Computed values

crystal	symmetry	case	measured	method	remark	computed energy gap [eV]
W3MoSe5Te3	P3m1	-	-	PBE0@PBE	doubtful: the step to a band edge, which was taken from another method's bands, may not hold here	1.5
Pd2Ni2SiGe3	Pm	-	-	LAK	-	0.0
CdZnGa4O8	F-43m	uniaxial strain ∥ [110]: -1.2%	-	GGA-PBEsol	-	2.0
NaLi2F3	Immm	-	-	HSE06@PBE	-	9.8
Nb3V2N5	R-3m	at 4 GPa	-	GGA-PBE	-	0.0
rubidium graphite	P6/mmm	(0001) in-plane biaxial strain of -1%	unstrained RbC8 (Fddd): band gap 0 eV (a metal, no gap)	GGA-PBE	-	0.0
Ti4NbN5	Immm	-	-	DFT-LDA	-	0.0
K5PS4Cl2	Amm2	-	-	TPSS	-	3.1
InAgO	P4/mmm	-	-	r2SCAN+rVV10	-	0.0
Sn2GeTe3	P-3m1	+2.4% axial strain along [1-100] at fixed cross-section	-	GGA-PBEsol	-	0.0
Sn2SSe	R-3m	-3% biaxial strain in the (10-10) plane	-	DFT-LDA	-	0.0
GeWS2Te2	P3m1	-	-	GGA-PBE	-	0.0
PZT 50/50	R3m	(0001) in-plane biaxial strain of -0.5%	-	DFT-LDA	-	2.6
B2PN	P-4m2	same cell size and shape as B2AsN	-	GGA-PBE	-	0.7
CuAlSSe	R3m	-	-	r²SCAN	-	0.5
rock-salt gallium nitride	Fm-3m	-	GaN (P63mc): band gap 3.3 eV (0 K, direct)	HSE	-	1.9
magnesium orthosilicate	I-42d	-	Mg2SiO4 (forsterite, olivine, Pnma): band gap 8.8 eV (approximate)	HSE06@PBE	-	5.9
Li2CuGe	F-43m	on the lattice of Li2AuGe	-	AM05	-	0.0
Re4STe7	P3m1	-	-	LDA (VWN)	-	0.0
Hf2ZrSe6	P-3m1	-	-	RPBE	-	0.0
rock-salt cadmium telluride	Fm-3m	-	CdTe (sphalerite, F-43m): band gap 1.5 eV (at Γ)	HSEsol	-	0.0
HfSnS2Se2	P3m1	(0001) in-plane biaxial strain of +1%	-	r2SCAN+rVV10	-	0.6
hexagonal diamond silicon	P63/mmc	-	band gap 1.2 eV (4-layer polytype, optical transmission)	DFT-LDA	-	0.3
BaF2	Fm-3m	on the lattice of SrF2	unstrained BaF2 (cubic fluorite, Fm-3m): band gap 11.0 eV	HSE	-	9.5